Computed values

Co3NiSi8 (Pmmm), neutral Si vacancy (next to 3 Co, 1 Ni and 6 Si), 24-atom cell, from the pure elements by SevenNet-0 (machine-learned potential) → E<sub>f</sub> 1.1 eV
HfTiO4 (I-4m2), (100) surface, 3.9 Å film by PBE+U → γ<sub>surf</sub> 0.7 J m-2
In2Al2N3P (Cm), S substituting for N (next to 2 Al), 1 in 12 by GGA-PBE → theoretical highest occupied to lowest unoccupied eigenvalue gap 0.000 eV
copper monoxide (P4<sub>2</sub>/mmc) by GGA-PBE → density of states within about 0.4 eV of the Fermi energy 0.585 states/eV per atom
MgFeO<sub>2</sub> (R-3m) by GGA-PBEsol → volume 9 Å³ per atom
WMoN<sub>2</sub> (Pnnm) by GGA-PBEsol (remark: doubtful: it includes the strain energy of another functional's geometry) → E<sub>f</sub> -0.7 eV atom⁻¹
Cu2O (Pn-3m), (111) surface, 5.0 Å film by PBEsol+D3 → electron affinity χ 4.6 eV; vs experiment: Cu2O (Pn-3m): electron affinity = 3.1 eV (approximate value)
PbSnSe<sub>2</sub> (P4/nmm), (100) facet, 6.5 Å thick film by GGA-PBE → ionization energy 4.5 eV
Sc<sub>2</sub>GaAlO<sub>6</sub> (R3), neutral Sc vacancy (site 1 of 2), 40-atom host supercell by HSEsol → theoretical largest energy gap near the Fermi level 4.138 eV, theoretical highest occupied to lowest unoccupied eigenvalue gap 1.345 eV, total magnetic moment per cell 3 μB, largest single-site spin moment (m<sub>max</sub>) 0.635 μB
ZnSiS<sub>3</sub> (R3m), 2D sheet, 3-layer stack by optB88-vdW → theoretical band gap 0.0 eV
Ga<sub>3</sub>As<sub>2</sub>Sb (I-4m2) by GGA-PBEsol → volume 25 Å³ per atom
elemental rhodium, (111) facet, 8.8 Å thick film by GGA-PBEsol → work function φ 5.3 eV; vs experiment: work function = 5.2 eV (single crystal, (111) face)
aluminum orthotantalate (C2/c), (010) facet, 10.0 Å thick film by GGA-PBE → theoretical direct band gap 3.270 eV
WMoS<sub>4</sub> (R3m), Cr incorporated on the Mo sublattice, 1 of 4 replaced by GFN1-xTB (tight binding) (remark: doubtful: it relaxed to a cell whose proportions differ from the given one's by over 8%) → theoretical largest energy gap near the Fermi level 0.346 eV, theoretical highest occupied to lowest unoccupied eigenvalue gap 0.346 eV; vs experiment: Mo0.5W0.5S2 (R3m): optical gap = 1.87 eV (nanostructure, 1 layer, 295 K, reflectance contrast)
Ge<sub>3</sub>Sb<sub>2</sub>Se<sub>6</sub> (Cm), Si incorporated on the Sb sublattice (site 1 of 2), 1 of 6 replaced by LDA (remark: doubtful: it includes the strain energy of another functional's geometry) → energy of substitution 0.0 eV
In<sub>2</sub>SeS (R3m) by revPBE+D3 (remark: doubtful: it includes the strain energy of another functional's geometry) → mixing energy relative to InSe and InS in the R3m structure 7.398 meV atom⁻¹
Ge<sub>5</sub>Si (Cm), neutral H interstitial defect, germanium-rich, 30 atoms/cell by LDA (remark: doubtful: it includes the strain energy of another functional's geometry) → E<sub>f</sub> 0.8 eV
germanium, substitutional As dopant, 6.25% As-doped by r²SCAN → lattice parameter a 5.705 Å, average distance from the dopant site to its 4 nearest neighbors 2.526 Å, relative change in volume per atom 1.606 %
TaNbP<sub>2</sub> (Cm), (010) facet, 6.6 Å thick film by PET-OMat-S (machine-learned potential) → γ<sub>surf</sub> 2.6 J m-2
Ta<sub>2</sub>NbN<sub>3</sub> (Amm2), (010) facet, 5.9 Å thick film by GGA-PBEsol → density of states within about 0.2 eV of the Fermi energy 0.567 states/eV per atom
HfTa (R-3m), (11-20) surface, 9.1 Å film by r²SCAN → density of states within about 0.2 eV of the Fermi energy 1.207 states/eV per atom
Be3ZnO4 (Amm2), Cl substituting for O (next to 4 Be), 1 in 16 by GGA-PBEsol (remark: doubtful: it includes the strain energy of another functional's geometry) → energy of substitution 5.2 eV
copper disulphide (Pa-3), (001) facet, 11.4 Å thick film by LDA → work function φ 5.2 eV
HgLiTe (Pnma), (100) facet, 15.7 Å thick film by GGA-PBE (remark: doubtful: the cells may differ in a second way, such as a distortion that only some of them made, so their differences needn't come from the stated change) → γ<sub>surf</sub> 0.4 J m-2
Ba<sub>3</sub>CaRu<sub>2</sub>O<sub>9</sub> (P-3m1) by GGA-PBE (remark: doubtful) → density of states within about 0.4 eV of the Fermi energy 0.559 states/eV per atom
rhombohedral germanium(II) telluride, (11-20) facet, 10.5 Å thick film by GGA-PBE → γ<sub>surf</sub> 0.3 J m-2
WC-type tantalum(III) nitride, (11-20) facet, 8.9 Å thick film by GGA-PBE → density of states within about 0.2 eV of the Fermi energy 0.522 states/eV per atom
CdSnHg<sub>2</sub>TeS<sub>3</sub> (I4/mmm) by SevenNet-l3i5 (machine-learned potential) (remark: doubtful: the cell and its end members may not have kept one structure) → mixing energy relative to CdSnHg<sub>2</sub>Te<sub>4</sub> and CdSnHg<sub>2</sub>S<sub>4</sub> in the P4/mmm structure 15.51 meV atom⁻¹
SiGe3C4 (Pm-3m) by GGA-PBE → volume 10 Å³ per atom
gallium monophosphide by PET-MAD-S 1.6 (machine-learned potential) → longitudinal wave velocity of the polycrystalline aggregate 5.903 km/s, polycrystalline transverse sound velocity 3.465 km/s, Debye temperature from elastic wave velocities 419.8 K; vs experiment: longitudinal speed of sound = 6.33 km/s, transverse speed of sound = 3.75 km/s, Debye temperature = 446 K (300 K)
defect stannite ZnIn2Se4 (I-42m) by PBE+D3 (remark: doubtful: it includes the strain energy of another functional's geometry) → E<sub>f</sub> -0.6 eV atom⁻¹
Ga2Al3As5 (Cm), (11-20) surface, 8.0 Å film by PET-OMat-S (machine-learned potential) → γ<sub>surf</sub> 0.6 J m-2